Computed values

1. CrFe₂La₃O₉ (space group #24): r2SCAN+U modulus of elasticity in shear 78 GPa, Young's modulus 205 GPa
2. ScTi3Ni12 (space group Im-3m): DFT-r2SCAN v_F (rms) 3.30 10⁵ m/s, plasma energy along the a direction 2.89 eV, b-axis plasma frequency 2.89 eV, ħω_p,c 2.89 eV
3. ZnPdZr (space group #194): DFT-r2SCAN ρ 8.76 g cm⁻³, energy above the lowest-energy combination of other phases -3 meV/atom, crystal binding energy relative to isolated atoms 4.35 eV per atom, total DOS at the Fermi energy 0.64 per eV per atom
4. In₆Ni₂₁MgN₇ (space group #148): DFT-r2SCAN ρ 8.64 g cm⁻³, energy above the lowest-energy combination of other phases 13 meV/atom, crystal binding energy relative to isolated atoms 4.36 eV per atom, total DOS at the Fermi energy 0.39 per eV per atom
5. Re₃Mo₂O₂N₈H₅ (space group #156): DFT-HSE06 theoretical energy gap 0.00 eV
6. ZnPt₅IrMg₅ (space group #44), (132) facet: DFT-r2SCAN non-dissociative H₂O adsorption energy with the r2SCAN functional -0.74 eV
7. Ti₁₀Si₅Te₂ (space group #68): a learned potential, on a structure that the potential relaxed and DFT didn't volume after relaxation with a machine-learning interatomic potential instead of DFT 16.39 Å3/atom, MLFF formation energy E_form of the MLFF-optimised structure without DFT re-optimisation -0.707 eV per atom, MLP-predicted formation energy with respect to competing phases for a structure relaxed by the MLP only, without DFT 43 meV/atom
8. MgNiGa5 (space group P4/mmm): DFT-r2SCAN bulk elastic modulus 80 GPa
9. SnHgLi₂Te₄ (space group #82): DFT-HSE06 theoretical energy gap 1.74 eV
10. GdBaO₂F (space group #74): DFT-HSE06 theoretical minimum direct band gap 5.16 eV
11. RbGe4Nb16Te16 (space group P4/m): r2SCAN+rVV10 ρ 6.11 g cm⁻³, energy above the lowest-energy combination of other phases -6 meV/atom, crystal binding energy relative to isolated atoms 5.09 eV per atom, total DOS at the Fermi energy 0.11 per eV per atom
12. ordered Na₀.₅Li₁.₅Mo₃Se₄ (space group #148): DFT-r2SCAN ΔH_f -0.87 eV per atom
13. In₁₆Se₇S₁₆F (space group #6): HSEsol atomic volume 29.9 Å3/atom
14. Hf₇CaC₄N₄ (space group #160), (01-12) facet: DFT-r2SCAN (remark: on the CaHf3C2N2 side of (01−12), C next to Hf, H to C) r²SCAN co-adsorption energy of adjacent CH₄ fragments 0.05 eV
15. Al₅Mg₂Ba₂LiN₈ (space group #2), (01-1) facet, atoms: as cut: DFT-r2SCAN ionization potential (semilocal DFT) 2.32 eV, semilocal electron affinity χ = E_vac − E_C -0.60 eV
16. Mn₄Ca₃₃GeO₃₈ (space group #146): r2SCAN+U atomic volume 13.5 Å3/atom
17. Nb₂ZrC₃ (space group #71), (010) facet: DFT-r2SCAN (remark: on (010), N next to Zr, H to C and Zr) r2SCAN E_act for NH₃_ads dissociation 1.06 eV, r2SCAN E_act for surface dissociation of NH₃ (gas-phase initial state) 0.21 eV, r²SCAN transition state energy for dissociative chemisorption of NH₃ 0.21 eV
18. AlPO₄ (space group #2): r2SCAN+rVV10 atomic volume 13.8 Å3/atom [expt.: AlPO4 (P3121): volume = 12.86 Å³/atom (diffraction)]
19. W₁₆Nb₄Ta₁₄CsS₄ (space group #123): DFT-r2SCAN ΔH_f -0.32 eV per atom
20. CoZrSi (space group #189): DFT-PBEsol theoretical energy gap 0.00 eV
21. NbGe₂ (space group #62): DFT-r2SCAN formation energy of the most stable exchange antisite pair 2.27 eV
22. NiAs-type BaO (space group P63/mmc): DFT-r2SCAN bulk elastic modulus 75 GPa [expt.: BaO (Fm-3m): bulk modulus = 70.7 GPa (298 K, adiabatic)]
23. V₈Bi₇CaO₃₂ (space group #1): DFT-HSE06 theoretical energy gap 0.96 eV
24. Na4Ag2SnCl8 (space group I4/mmm): r2SCAN+rVV10 ρ 3.41 g cm⁻³, crystal binding energy relative to isolated atoms 3.19 eV per atom